First-principles data

- layered perovskite Sr2RuO4 (I4/mmm), (100) surface, 9.6 Å film: HISS+SOC (remark: doubtful) calculated bandgap energy 0.4 eV
- ordered MoS1.5Te0.5 (C2/m): HSE12s calculated bandgap energy 1.0 eV
- Sn2Se3 (P-3m1), sheet, 2 layers: MS0 calculated bandgap energy 0.0 eV
- BiSb3S2Te4 (Pm): r2SCAN+D4 calculated bandgap energy 0.4 eV
- Ti5Rh4Pt (P4/mmm): HISS calculated bandgap energy 0.0 eV
- α-V2O5(100) surface (Pmmn), 7.1 Å film: HISS calculated bandgap energy 4.2 eV [experimental value: bulk V2O5 (orthorhombic layered (Pmmn)): optical gap 2.24 eV (optical transmission)]
- AgSbSe(010) surface (Pnma), 8.6 Å film: LDA calculated bandgap energy 0.0 eV
- Y3UBi4 (Pm-3m): PBEsol+SOC calculated bandgap energy 0.0 eV
- Fe4CoSi (P4/mmm), (101) surface, 10.6 Å film: HISS calculated bandgap energy 0.0 eV
- ZrPd5In4(110) surface (P4/mmm), 7.1 Å film: HSE06 calculated bandgap energy 0.0 eV
- KCaAs (P4/nmm), (100) surface, 10.1 Å film: HSE03 calculated bandgap energy 1.3 eV
- BaSrSi3 (Amm2): HSE06 calculated bandgap energy 0.0 eV
- TiPtPdAu(100) surface (I-4m2), 3.9 Å film: PBEsol calculated bandgap energy 0.0 eV
- KNa2H3Cl6 (C2/m): DD-r2SCANH calculated bandgap energy 9.0 eV
- Ag2HgGeS3Te (Cm), (010) surface, 4.0 Å film: HSE06 calculated bandgap energy 2.6 eV
- CrNiP (Pnma): PBEsol (remark: not the ground state) calculated bandgap energy 0.0 eV
- Pd5Ag3 (Amm2): HSE06 calculated bandgap energy 0.0 eV
- Ba2AuO4(001) surface (I4/mmm), 6.4 Å film: HSE12s calculated bandgap energy 0.0 eV
- CaPt2Au4 (I4/mmm): PBEsol calculated bandgap energy 0.0 eV
- Au2Ag7 (P-31m): HSE06 calculated bandgap energy 0.0 eV
- Ni7In3(010) surface (C2/m), 7.6 Å film: PBEsol calculated bandgap energy 0.0 eV
- TiTaW4(100) surface (Cmmm), 8.9 Å film: r²SCAN calculated bandgap energy 0.0 eV
- BiRhBr6 (C2), sheet, 1 layer: PBEsol+DMFT calculated bandgap energy 1.5 eV
- MgWRh2(110) surface (P4/mmm), 8.1 Å film: LDA calculated bandgap energy 0.0 eV
- Mg4IrCu(101) surface (P4/mmm), 9.1 Å film: HSE06 calculated bandgap energy 0.0 eV
- Hf2Co6B (Fm-3m): PBEsol+SOC calculated bandgap energy 0.0 eV
- Pb4CdTe5(100) surface (C2/m), 3.9 Å film: HSE06 calculated bandgap energy 0.4 eV
- SrMg2Rh2(100) surface (P4/mbm), 3.9 Å film: HISS calculated bandgap energy 0.0 eV
- V3Mo (Cmcm), (010) surface, 8.4 Å film: EV93 calculated bandgap energy 0.0 eV
- MgTiAu4(010) surface (Cmmm), 4.3 Å film: WC calculated bandgap energy 0.0 eV
- SbSeCl (P63mc), sheet, 2 layers: HSE06+D3 calculated bandgap energy 1.1 eV
- Ta4Ru3Al(110) surface (P4/mmm), 8.5 Å film: HSE06 calculated bandgap energy 0.0 eV